orthorhombic Al₃BPAsSb₂ (space group Amm2, No. 38) by r²SCAN-L -> mean atomic volume 22.8 A^3/atom
tetragonal AuNaC₂ (space group P4/mmm, No. 123) by r²SCAN -> mean atomic volume 18.0 A^3/atom
tetragonal SnGe₃ (space group P-4m2, No. 115), +0.5% (001) biaxial strain by r²SCAN -> mean atomic volume 25.9 A^3/atom
In2Te (space group P-3m1) by MACE-MPA-0 (machine-learned potential) -> mean atomic volume 31.9 A^3/atom
V2Au (space group C2/m), -2.4% uniaxial strain along [001] by MS0 -> mean atomic volume 14.3 A^3/atom
tetragonal Ag₄TiSc (space group P4/mmm, No. 123) by r²SCAN -> mean atomic volume 17.7 A^3/atom
ferroelectric TaLiO₃ (space group R3c, No. 161), at 10 GPa by PET-OMat-S (machine-learned potential) -> mean atomic volume 10.1 A^3/atom; vs measured: TaLiO3 (R3c) at ambient pressure: volume 10.56 Å³/atom (diffraction)
cubic SnY₃C (space group Pm-3m, No. 221) by HSE -> mean atomic volume 23.2 A^3/atom